DFT results

We ran PBE on Hf2CoPt3Si4 in C222 and found that its electronic DOS in a window of about ±0.2 eV centered on the Fermi energy is 0.515 states/eV per atom, its spin polarisation near the Fermi level is 13.42 % and its maximum atom-resolved spin moment is 0.715 μ_B.
We ran HSE06@PBE on BiSbAs2O8 in Pm and found that its calculated bandgap energy is 4.37 eV.
We ran PBE on NaLi3H8N4 in C2 (under 3 GPa) and found that its average electron effective mass is 0.53 m₀.
In experiments on AgNiO2 (2H hexagonal, charge-ordered sqrt3 x sqrt3 cell, P6322), the ordered moment is 1.522 μB (for Ni, 4 K, neutron powder diffraction). We ran PBE on 2H-AgNiO2 in P63/mmc and found that its electronic DOS in a window of about ±0.2 eV centered on the Fermi energy is 0.544 states/eV per atom, its spin polarisation near the Fermi level is 71.04 % and its maximum atom-resolved spin moment is 0.704 μ_B.
When Cs2NaI3 in P-3m1 is calculated with LAK, the average electron effective mass is 0.35 m₀.
We ran PBE on a 2D form of HfSnSeS3 (remark: doubtful: the gap is so narrow that the bands may be inverted) and found that its hole effective mass (harmonic mean over directions) is 0.422 m₀.
We ran MEAM (force field) on 6H-SiC in P63mc and found that its total energy with respect to the R3m structure is -0.70 meV atom⁻¹.
We ran PET-OMat-S (machine-learned potential) on Mg2CdZn3O6 in P3m1 (-2.4% equibiaxial strain in (11-20)) and found that its volume is 10.3 Å³/atom.
We ran PBE on BaPbTi2O6 in Amm2 (on the lattice of BaPbSn2O6) (remark: doubtful) and found that its hole effective mass (harmonic mean over directions) is 1.511 m₀.
We ran PET-OMat-S (machine-learned potential) on CoRu2Ni in P-6m2 and found that its Voigt–Reuss–Hill shear modulus is 114.2 GPa, its Young's modulus (Voigt–Reuss–Hill average) is 294.5 GPa, its c11 is 394.4 GPa, its c12 is 157.6 GPa, its c13 is 143.5 GPa and its c33 is 421.3 GPa.
When HfTiN2 in P-6m2 (uniaxial [1-100] strain of -1%) is calculated with CHGNet 0.3.0 (machine-learned potential), the volume is 10.7 Å³/atom.
We ran PET-OMat-S (machine-learned potential) on TaNi3GeSi3 in Pm (+0.75% equibiaxial strain in (001)) and found that its volume is 13.7 Å³/atom.
We ran HSE06@PBE on Cd2SSe in R3m and found that its calculated Eg (direct) is 1.542 eV.
As measured, unstrained ZrO2 (monoclinic, P21/c) has a smallest direct gap of 5.3 eV (electron energy loss spectroscopy). When ZrO2 in Fm-3m (lattice fixed to that of CeO2) is calculated with HSE06, the calculated Eg (direct) is 4.695 eV.
When Ga0.5In0.5As (alloy, F-43m) is measured, the band gap is 0.81 eV. When CuPt-ordered InGaAs2 in R3m is calculated with HSEsol, the calculated bandgap energy is 0.42 eV.
We ran PET-OMAD-S (machine-learned potential) on KNbO3 in Pm-3m (+0.75% biaxial strain in the (001) plane) and found that its lowest zone-centre optic mode frequency (negative when imaginary) is -211.0 cm-1.
We ran LDA on NiSe in P42/mmc (+3% [001] uniaxial strain, lateral dimensions fixed) and found that its Fermi-surface average of vF is 1.867 10⁵ m/s.
As measured, unstrained Na2MoO4 (Fd-3m) has a volume of 13.50 Å³/atom (298 K, diffraction). We ran PET-OMat-S (machine-learned potential) on Na2MoO4 in Fd-3m (+1% uniaxial strain along [001]) and found that its volume is 14.0 Å³/atom.
We ran PBE on Mg3Fe2Ga7 in C2/c and found that its lattice constant a is 9.120 Å, its unit-cell parameter b is 9.419 Å, its c is 9.550 Å and its lattice angle β of the conventional cell is 92.60 deg.
When a 2D form of GaSbSeTe2 is calculated with r²SCAN, the average nearest-neighbour interatomic distance is 2.847 Å, the vertical height h between the lowest and highest atoms is 6.625 Å, the lattice constant a is 4.085 Å and the average nearest-neighbor distance at the 6-coordinate Ga site is 2.808 Å.
We ran PBEsol on half-Heusler TiPtGe in F-43m (-0.8% biaxial strain in the (001) plane) and found that its lowest zone-centre optic mode frequency (negative when imaginary) is 198.6 cm-1.
We ran revPBE+D3(BJ) on a sheet of AgP2BiSe6 (-3% biaxial strain in its plane) (remark: doubtful) and found that its average electron effective mass is 0.23 m₀.
When SnSiO4 in I-4 is calculated with WC, the volume is 17.9 Å³/atom.
When hexagonal La2O2S in P-3m1 is calculated with HSE06@PBE, the calculated bandgap energy is 4.43 eV.